DFT results

DFT-PBE predicts that In3AlAs4 (Cm) (+1% uniaxial strain along [100]) has a lattice constant a of 14.35 Å, a lattice constant b of 4.280 Å, a lattice constant c of 7.403 Å, a density of 4.982 g/cm³, a mean distance to the nearest neighbour of 2.581 Å and a shortest distance from In to its first shell of neighbours of 2.644 Å.
DFT-PBEsol predicts that CoNbRu (Imma) (-2% (100) biaxial strain) has a lattice constant a of 4.878 Å, a lattice constant b of 4.881 Å, a lattice constant c of 6.761 Å, a density of 10.44 g/cm³, a mean distance to the nearest neighbour of 2.540 Å and a shortest distance from Co to its first shell of neighbours of 2.415 Å.
DFT (LDA) gives H12CrP4Cl2I (C2/m) a largest spin moment on one atom of 2.981 μB.
DFT-PBE gives Sn2Si3C2Ge3 (Imm2) a lattice constant a of 3.236 Å, a lattice constant b of 4.018 Å, a lattice constant c of 28.99 Å, a density of 4.966 g/cm³ and a mean distance to the nearest neighbour of 2.199 Å.
DFT-PBEsol gives Ru3Si3VZr2 (Amm2) a lattice constant a of 3.637 Å, a lattice constant b of 11.09 Å, a lattice constant c of 6.616 Å, a density of 7.725 g/cm³, a mean distance to the nearest neighbour of 2.504 Å and a shortest distance from Zr to its first shell of neighbours of 2.728 Å.
PET-OMat-S (machine-learned potential) gives a sheet of NbS2 (+3% biaxial strain in its plane) a lowest optical phonon at the zone centre (negative if imaginary) of 189.0 cm⁻¹.
PBE+U gives CaGdPtSi3 (Fmmm) a lattice constant a of 8.207 Å, a lattice constant b of 8.385 Å and a lattice constant c of 14.18 Å.
DFT-PBEsol gives CoSiV (F-43m) (+2% (001) biaxial strain) an energy relative to the unstrained cell of 11.68 meV/atom and a mean in-plane stress, positive in tension of 7.121 GPa.
SCAN gives fluorite-type nickel disilicide (+3% (001) biaxial strain) a calculated band gap of 0.00 eV.
PET-MAD-S 1.6 (machine-learned potential) predicts that Al2Cu3Rh3 (R-3m) (under 8 GPa pressure) has a volume of 12.6 Å³ per atom.
DFT (LDA) gives copper(II) aluminate (Fd-3m) a calculated band gap of 0.00 eV.
DFT-PBEsol predicts that a sheet of gallium mononitride (remark: without LO-TO splitting) has a highest zone-center phonon frequency of 722 cm⁻¹.
DFT-PBEsol gives ordered Zr0.25Ti0.75GeSi (C2) a volume of 15.2 Å³ per atom.
DFT (LDA) predicts that Al2AsSb (Pmm2) has a density of states within about 0.2 eV of the Fermi level of 0.325 states/eV per atom and a mean Fermi velocity of 10.46 10⁵ m/s.
PET-OMat-S+D3(BJ) (machine-learned potential) gives HfPtSi (Pnma) (+1.5% strain applied along the [001] axis) a volume of 15.8 Å³ per atom. Experimentally, unstrained HfPtSi (Pnma) has a volume of 15.91 Å³/atom (diffraction).
DFT (LDA) gives ordered HTa0.5Nb0.5O3 (R3) (remark: doubtful: it includes the strain energy of another functional's geometry) a formation energy of -2.10 eV per atom.
PBE+U predicts that Ca3Ti2VO9 (Cmcm) has a formation energy of -3.27 eV per atom.
r2SCAN+rVV10 gives hcp lutecium a density of states within about 0.2 eV of the Fermi level of 1.612 states/eV per atom and a mean Fermi velocity of 3.178 10⁵ m/s.
DFT-PBE gives GaIn2O6Sc (R3) (ε_biax = +3% in the (0001) plane, all other strains zero) a mean in-plane stress, positive in tension of 11.08 GPa.
PET-OMat-S (machine-learned potential) gives Ga2InN3 (I-4m2) (-2% strain applied along the [001] axis) (remark: without LO-TO splitting) a highest zone-center phonon frequency of 616 cm⁻¹.
DFT-PBEsol gives AgCu7O4 (P2/m) a lattice constant a of 4.294 Å, a lattice constant b of 5.730 Å, a lattice constant c of 6.488 Å, a density of 6.500 g/cm³, a mean distance to the nearest neighbour of 1.856 Å and a β of the conventional cell of 99.28 °.
DFT-PBE predicts that HfCu5 (F-43m) (at 10 GPa) has a density of states within about 0.2 eV of the Fermi level of 0.543 states/eV per atom.
DFT-PBE predicts that cubic strontium hafnium oxide (under 4 GPa pressure) has a volume of 13.9 Å³ per atom.
DFT-PBE gives GeSiSn (Imm2) (remark: doubtful) a density of states within about 0.2 eV of the Fermi level of 0.092 states/eV per atom.
PBE+D3(BJ) gives rock-salt lutetium monosulfide (Fm-3m) a volume of 18.7 Å³ per atom. As measured, LuS (Fm-3m) has a volume of 18.85 Å³/atom (diffraction).
EAM (force field) gives Co6TaTi (P4/mmm) (-3% strain applied along the [100] axis) an energy relative to the unstrained cell of 3.547 meV/atom and a uniaxial stress, positive in tension of -2.895 GPa.
BLYP predicts that BaCuSb (P6_3/mmc) (under 1 GPa pressure) has a density of states within about 0.2 eV of the Fermi level of 0.108 states/eV per atom.
MACE-MPA-0+D3(BJ) (machine-learned potential) predicts that O9Sr3Ti2Zr (Cmmm) (-0.75% (001) biaxial strain) has a volume of 12.7 Å³ per atom.
B3PW91 predicts that Al3NP2 (P3m1) (at the lattice parameters of Ga3NP2) has a calculated band gap of 1.29 eV.
DFT-HSE06 gives AlBiS3 (R3c) (under 0.5 GPa pressure) a calculated band gap of 2.03 eV.
DFT-PBEsol predicts that CuO2Zn (P4/mmm) (at the lattice parameters of ZnCdO2) has a density of states at the Fermi level of 0.451 states/eV per atom, a mean Fermi velocity of 4.033 10⁵ m/s and a largest spin moment on one atom of 0.000 μB.
RPBE gives Ni2O4Zn (Fd-3m) a net magnetic moment of 0.29 μB per atom.